DFT-PBEsol gives Ru3Al in Fm-3m, #225 a lowest zone-center optical phonon frequency (negative if imaginary) of 193.0 cm-1.
GFN1-xTB (tight binding) gives body-centered cubic niobium a V/N of 19.1 Å³/atom. In the lab, it shows a volume of 18.56 Å³/atom (diffraction).
rSCAN gives LaNi2Ga in R-3m (on the lattice of LaNi2Si) a mean Fermi speed of 4.334 10⁵ m/s.
DFT-HSE06 gives TaW3Mo4 in Pmmm (+1.5% biaxial strain in the (100) plane) a lowest zone-center optical phonon frequency (negative if imaginary) of 101.4 cm-1.
DFT-HSE06 gives SrV2PdO8 in P-3 a calculated smallest direct gap of 3.578 eV.
DFT-PBEsol gives IrPtAl2 in Cmmm a Voigt-Reuss-Hill Poisson ratio ν_VRH of 0.310, a polycrystalline longitudinal sound velocity of 5.189 km s⁻¹, a polycrystalline transverse sound velocity of 2.723 km s⁻¹ and a Debye temperature from elastic constants of 377.5 K.
DFT-r2SCAN gives gallium tantalate (GaTaO4) in Cmmm, #65 an a-axis lattice constant of 6.472 Å, a b lattice parameter of 6.667 Å, a cell parameter along the c axis of 3.025 Å, a mass per unit volume of 8.005 g cm⁻³ and an average nearest-neighbor distance of 1.977 Å.
DFT-HSE06 predicts that ScAlN2 in P4/mmm, #123 (+2.4% (001) biaxial strain, out-of-plane dimension fixed) has an average nearest-neighbor distance of 2.156 Å, a shortest Sc nearest-neighbour distance of 2.156 Å and a longest center-to-vertex distance in the Sc coordination polyhedron of 2.204 Å.
DFT-PBEsol predicts that LaC3O6H3 in R3m (on the lattice of LuC3O6H3) has a calculated smallest direct gap of 3.838 eV.
r2SCAN+D3(BJ)-ATM+SOC gives WTiSi3C5 in P3m1, #156 (ε_[11-20] = -1.6%, uniaxial) a calculated bandgap of 0.00 eV.
SCAN+rVV10 gives YAl2N3 in Imm2 an E_form of -1.61 eV/atom.
MS-PBEl predicts that Cu2Sn in P-3m1 (on the lattice of Cu2Al) has a mean density of states in a window of roughly ±0.2 eV centred on EF of 0.290 states/eV per atom.
MACE-MPA-0 (machine-learned potential) gives LiFeO6Cl in P312 (remark: without LO-TO splitting) a top zone-centre optical mode of 620 cm-1.
DFT-r2SCAN gives BaMnWO6 in P312 (+2% uniaxial strain along [11-20], other dimensions held) (remark: without LO-TO splitting) a top zone-centre optical mode of 790 cm-1.
DFT-r2SCAN gives ScGaAl2N4 in Pmm2, #25 (under biaxial strain of +1.5% in the (001) plane) a V/N of 11.8 Å³/atom.
DFT-r2SCAN predicts that macedonite (lead titanate) has a calculated bandgap of 2.12 eV.
vdW-DF2 gives Ba2HFBr2 in P-4m2, #115 an average electron effective mass of 0.57 mₑ.
SevenNet-l3i5 (machine-learned potential) predicts that SrYAl3Ga in R3m, #160 has a B0 of 64 GPa.
GLLB-SC predicts that MgHgZn2Se4 in P-4m2, #115 has a hole eff. mass (directional harmonic avg.) of 0.311 mₑ.
DFT-PBEsol predicts that AlBiO3 in C2/m, #12 has a mean electronic dielectric constant ε∞ of 5.519 and a mean long-wavelength refractive index of 2.349.
MACE-MPA-0 (machine-learned potential) predicts that Y2Si3Al3 in Pmmm, #47 has a V/N of 18.4 Å³/atom.
DFT-r2SCAN gives Mg3STe2 in P-3m1, #164 (under biaxial strain of +2% in the (10-10) plane) a V/N of 23.9 Å³/atom.
SevenNet-l3i5 (machine-learned potential) gives Ni3PdAg in C2/c, #15 a VRH shear modulus G of 50.87 GPa, a Hill-averaged Young's modulus of 137.0 GPa, a maximum phonon frequency at Γ (simulation cell) of 252.2 cm-1, a mixing energy relative to Pd4Ag and Ni4Ag in the Immm structure of 45.23 meV atom⁻¹, a Voigt-Reuss-Hill Poisson ratio ν_VRH of 0.346 and a polycrystalline longitudinal sound velocity of 4.706 km s⁻¹.
SevenNet-0 (machine-learned potential) predicts that K2AlInO4 in P2/m, #10 (remark: without LO-TO splitting) has a top zone-centre optical mode of 526 cm-1.